Computed values

Formula, Space group, Case, Theory, Remark, Result, experiment
stannite CZGeS, I4̄2m, "Rh_Cu, 1/8 substitution", HLE16, doubtful, calculated largest energy gap near the Fermi level 0.517 eV, "undoped Cu2ZnGeS4 (stannite, I-42m): band gap = 2.25 eV (300 K, direct)"
YTiIr2Al, I-4m2, "(100) surface, 4.0 Å film", r²SCAN, -, nearest-neighbor distance averaged over all atoms 2.496 angstrom; film thickness (nucleus to nucleus) 2.130 angstrom; minimum atomic pair distance r_min 2.411 angstrom, -
Mn2Rh3Si, Cmmm, "(010) surface, 6.3 Å film", GGA-PBEsol, -, electronic DOS in a window of about ±0.2 eV centered on the Fermi energy 0.774 states/eV per atom; degree of spin polarisation around E_F 17.47 %; largest single-site spin moment (m_max) 3.949 Bohr magnetons, -
Ge₃SeTe₂, P3m1, "(112̄0) face, 6.1-Å-thick slab", r²SCAN, -, surface energy 0.36 J/m^2, -
B2 InPd, -, "Ru_In, 1/16 substitution", r²SCAN, -, electronic DOS in a window of about ±0.4 eV centered on the Fermi energy 0.412 states/eV per atom, -
Ru₂MoZr₃Si₃, Cm, "neutral Si_Ru, 27-atom simulation cell", GGA-PBEsol, -, electronic DOS in a window of about ±0.4 eV centered on the Fermi energy 0.409 states/eV per atom, -
Zn₆CdSe₇, R3m, "neutral V_Se (site 6 of 7), 42 atoms per supercell, pure elements as reference", MACE-MPA-0 (machine-learned potential), -, energy of formation 3.42 eV, -
AlIn₂PAs₂, P3̄m1, "neutral Pᵢ, 24 atoms per supercell, pure elements as reference", LAK, doubtful: it includes the strain energy of another functional's geometry, energy of formation 0.52 eV, -
Pd₆FeY, P4/mmm, -, HSE, -, electronic DOS in a window of about ±0.4 eV centered on the Fermi energy 0.432 states/eV per atom; degree of spin polarisation around E_F -25.79 %; largest single-site spin moment (m_max) 3.910 Bohr magnetons, -
Sm-type metallic lithium, -, -, r²SCAN, -, a 3.075 angstrom; lattice constant c 22.37 angstrom; ρ 0.566 g cm⁻³; nearest-neighbor distance averaged over all atoms 3.053 angstrom; minimum atomic pair distance r_min 3.053 angstrom, "a = 3.101, c = 22.765 Å (20 K, diffraction); Li (Im-3m): density = 0.534 g/cm³ (at STP)"
magnesium tetraboride, Pnma, "Fe_B (6-fold site), 1/32 substitution", AM05, "doubtful: the moment doesn't fit the electron count, so bands are partly filled on this k-mesh", calculated gap between the highest occupied and lowest unoccupied levels 0.000 eV, -
AgYSe₂, P3̄m1, -, optB88-vdW, -, average electron effective mass 0.62 mₑ, -
Ti2MoCu, P4/mmm, -, EAM (force field), doubtful: it relaxed to a cell whose proportions differ from the given one's by over 8%, elastic modulus C44 83.64 GPa; Voigt-Reuss-Hill Poisson ratio ν_VRH 0.308; longitudinal sound speed in the polycrystalline material 5.633 km/s; isotropic aggregate V_S 2.968 km/s; Debye temperature from elastic wave velocities 394.0 K, -
RhZrAs, P6̄2m, "(101̄0) face, 17.2-Å-thick slab", PET-OMat-S (machine-learned potential), -, surface energy 1.71 J/m^2, -
Al₈Ag, I4/mmm, "(110) face, 12.1-Å-thick slab", TM, doubtful, electronic DOS in a window of about ±0.2 eV centered on the Fermi energy 0.371 states/eV per atom, -
V3Cr3Ge2, R32, -, r²SCAN, -, a 6.544 angstrom; lattice constant c 8.031 angstrom; ρ 7.593 g cm⁻³; nearest-neighbor distance averaged over all atoms 2.383 angstrom; avg. distance from V to its 14 NNs 2.691 angstrom, -
AgBaSb, I4₁md, "(100) face, 9.4-Å-thick slab", GGA-PBEsol, -, work function 2.97 eV, -
ZnCoSr₂O₂Se₂, Cm, "F_O (next to 1 Zn), 1/8 substitution", r2SCANh, -, calculated largest energy gap near the Fermi level 1.655 eV; calculated gap between the highest occupied and lowest unoccupied levels 0.000 eV, -
Al₃IrHf₂, P6₃/mmc, "Pd_Ir, 1/6 substitution", HSE, doubtful: it includes the strain energy of another functional's geometry, substitutional energy 0.63 eV, -
CaGa2As2O7, R32, "neutral As vacancy, 36-atom cell", r²SCAN, -, total magnetic moment per cell 3 Bohr magnetons; largest single-site spin moment (m_max) 0.621 Bohr magnetons, -
Hf₅SSe₉, Cm, -, PET-MAD-S 1.6+D3(BJ) (machine-learned potential), -, volume per atom 24.9 A^3/atom, -
Pt₂Si₃, P6₃/mmc, "Bi_Si (6-fold site), 16.7% Bi-doped", r²SCAN, -, a 3.959 angstrom; lattice constant c 12.98 angstrom; mean dopant–neighbour distance over the 6 closest atoms 2.985 angstrom; per-atom volume change ΔV/V_0 10.85 %, -
WTa₂B₂, -, "(100) surface slab, ca. 12 Å thick, in the ordered crystal's own setting, outermost Ta sites occupied by Ti", r²SCAN, -, work function 3.99 eV, -
Cu₈Co, I4/mmm, -, GGA-PBEsol, -, isotropic aggregate V_S 2.562 km/s; Debye temperature from elastic wave velocities 382.8 K, -
Cu2GeS2Se, Imm2, "(010) surface, 11.2 Å film", r2SCAN+D3(BJ), -, valence band maximum below the vacuum level 4.67 eV, -
Al₇GaN₈, Fmm2, "neutral Ga_Al (site 3 of 4), 64 atoms per supercell, pure elements as reference", GAM, doubtful: it includes the strain energy of another functional's geometry, energy of formation 1.30 eV, -
In₂Ba₃O₅Se, P4/mmm, "neutral Baᵢ, 33-atom simulation cell", GGA-PBEsol, -, greatest distance moved by any host atom 1.174 angstrom, -
Ga₂BAs₂Sb, Imm2, -, GGA-PBEsol, -, B_0 78 GPa, -
Ge₅Si₃C₂, Imm2, -, mBEEF, -, electronic DOS in a window of about ±0.2 eV centered on the Fermi energy 0.072 states/eV per atom, -
AlCoLa, P2₁/c, "(100) face, 9.4-Å-thick slab", HSE12, doubtful: it includes the strain energy of another functional's geometry, surface energy 0.97 J/m^2, -
SrLiAs, Pnma, -, evGW@r2SCAN, -, calculated band gap 2.00 eV, -
Ta₂Zr₃C₅, C2/m, "(100) face, 14.0-Å-thick slab", HSE, -, work function 4.67 eV, -